Within r2SCAN, NiPd4Pt8Al [P4/mbm] is found to have a V/N of 14.8 A^3/atom.
SnW₃Ta₂ [P4/nmm] was studied in r2SCAN, where its V/N equals 18.3 A^3/atom.
Within r2SCAN, chalcopyrite cadmium tin phosphide is found to have a V/N of 25.5 A^3/atom.
Cu₂La₂Ge₃ [Cmcm] was studied in r2SCAN, where its V/N equals 20.5 A^3/atom.
Ru₃Sr₂O₈ [C2/m] was studied in r2SCAN, where its V/N equals 13.8 A^3/atom.
Within r2SCAN, Ti₃CsO₆ [Immm] is found to have a V/N of 14.8 A^3/atom.
Within r2SCAN, ScGeSb [P4/nmm] is found to have a V/N of 21.4 A^3/atom.
Within r2SCAN, Ag₃NaO₄ [Pm3̄n] is found to have a V/N of 12.7 A^3/atom.
Within r2SCAN, LuRhO3 [R-3] is found to have a V/N of 12.1 A^3/atom.
GaInAs₂ [F4̄3m] was studied in HSE06, where its V/N equals 25.7 A^3/atom.
Dy2O2S [P-3m1] was studied in r2SCAN, where its V/N equals 16.3 A^3/atom.
Hf₂CuBTe₂ [P3m1] was studied in r2SCAN, where its V/N equals 20.4 A^3/atom.
TcCuO₄ [Cmcm] was studied in r²SCAN+U+rVV10, where its V/N equals 12.9 A^3/atom.
Rh₃SrO₆ [Pnma] was studied in r2SCAN, where its V/N equals 11.7 A^3/atom.
BiBa₂LiTe [P6₃/mmc] was studied in r²SCAN+rVV10, where its V/N equals 37.1 A^3/atom.
InAuZn₂Te₄ [I4̄2m] was studied in HSEsol, where its V/N equals 30.0 A^3/atom.
Within r2SCAN, FeMn₃SiB₄ [Immm] is found to have a V/N of 9.0 A^3/atom.
Within r2SCAN, Ru₂Ba₁₀O₁₃ [Cmmm] is found to have a V/N of 18.9 A^3/atom.
Within r2SCAN, CeGe₂₄Si₁₁O₇₂ [P2] is found to have a V/N of 15.2 A^3/atom.
Within r²SCAN+rVV10, IrPO₄ [Cmcm] is found to have a V/N of 10.8 A^3/atom.
Within r2SCAN, Cs₃P₇ [P4₁] is found to have a V/N of 35.4 A^3/atom.
Within r2SCAN, iridium monoxide [P4₂/mmc] is found to have a V/N of 11.5 A^3/atom.
Within r²SCAN+U, NaCuO2 [Cmcm] is found to have a V/N of 12.9 A^3/atom. In the lab, NaCuO2 (C2/m) shows a volume of 11.44 Å³/atom (diffraction).
Within r2SCAN, Ga₂Ni₅N [Cmmm] is found to have a V/N of 10.8 A^3/atom.
Within r²SCAN+rVV10, AgZnGaSe3 [Cm] is found to have a V/N of 23.8 A^3/atom.
Within r2SCAN, TcMoW₂TaO₁₅ [P1̄] is found to have a V/N of 14.4 A^3/atom.
Ga₂CuSr₂LiTe₂O₁₂ [P1̄] was studied in r²SCAN+U, where its V/N equals 13.1 A^3/atom.
ZnMgO₂ [I4₁/amd] was studied in r2SCAN, where its V/N equals 9.5 A^3/atom.
Within r²SCANh, Sn₈Zn₇Cu₁₅PbAgS₃₂ [P1] is found to have a V/N of 20.4 A^3/atom.
Within r²SCAN+rVV10, K₂SbAsF₁₀ [P1] is found to have a V/N of 15.6 A^3/atom.
Within r²SCAN+rVV10, BaSe2 [I4/mcm] is found to have a V/N of 31.1 A^3/atom. When BaSe2 (C2/c) is measured, the volume is 33.10 Å³/atom (diffraction).
Within r²SCAN+rVV10, In₂Zn₄CuLiTe₈ [P4̄2m] is found to have a V/N of 29.5 A^3/atom.